DFT results

Crystal  Symmetry  System  Theory  Remark  Result  measured
CdCu<sub>2</sub>SiS<sub>2</sub>Te<sub>2</sub>  C2  -  r²SCAN+SOC  -  theoretical largest eigenvalue gap in the neighborhood of the Fermi level 0.935 eV; theoretical E<sub>gap</sub> (HOMO-LUMO) 0.935 eV  -
SnNiO<sub>3</sub>  R3c  -  HSE06 hybrid DFT  -  theoretical largest eigenvalue gap in the neighborhood of the Fermi level 2.930 eV; theoretical E<sub>gap</sub> (HOMO-LUMO) 2.930 eV; maximum local spin moment 1.698 μ_B  -
Mg<sub>4</sub>RbSb<sub>3</sub>  P4/mmm  -  HISS  -  theoretical largest eigenvalue gap in the neighborhood of the Fermi level 1.518 eV; theoretical E<sub>gap</sub> (HOMO-LUMO) 1.518 eV  -
A-type Y<sub>2</sub>O<sub>3</sub>  P-3m1  substitutional gadolinium on the yttrium site (Gd<sub>Y</sub>), 1-in-18 replacement  PBEsol+SOC  -  theoretical largest eigenvalue gap in the neighborhood of the Fermi level 3.434 eV; theoretical E<sub>gap</sub> (HOMO-LUMO) 3.434 eV  undoped Y2O3 (Ia-3): band gap = 5.6 eV (approximate value)
rhombohedral perovskite AlBiO<sub>3</sub>  -  substitutional antimony on the bismuth site (Sb<sub>Bi</sub>), doped with 25% antimony  TASK  -  theoretical largest eigenvalue gap in the neighborhood of the Fermi level 4.081 eV; theoretical E<sub>gap</sub> (HOMO-LUMO) 4.081 eV  -
Ca3SnF2  Cmcm  Na substituting for Ca (4-fold site), 1 in 12  HSEsol  -  theoretical largest eigenvalue gap in the neighborhood of the Fermi level 1.265 eV; theoretical E<sub>gap</sub> (HOMO-LUMO) 0.000 eV; M<sub>tot</sub> per cell 1 μ_B; maximum local spin moment 0.194 μ_B  -
monoclinic WO3  P21/c  Bi substituting for W (site 2 of 2), 1 in 8  r2SCAN meta-GGA  -  theoretical largest eigenvalue gap in the neighborhood of the Fermi level 1.824 eV; theoretical E<sub>gap</sub> (HOMO-LUMO) 0.000 eV  WO3 (P21/c): band gap = 2.6 eV (n-type)
gurimite (V<sub>2</sub>Ba<sub>3</sub>O<sub>8</sub>)  -  substitutional zirconium on the barium site (Zr<sub>Ba</sub>) (6-fold site), doped with 16.7% zirconium  GW (G0W0@r²SCAN)  doubtful: the cells may differ in a second way, such as a distortion that only some of them made, so their differences needn't come from the stated change  theoretical largest eigenvalue gap in the neighborhood of the Fermi level 2.868 eV; theoretical E<sub>gap</sub> (HOMO-LUMO) 2.830 eV  undoped V2Ba3O8 (R-3m): optical gap = 3.57 eV (powder, diffuse reflectance edge)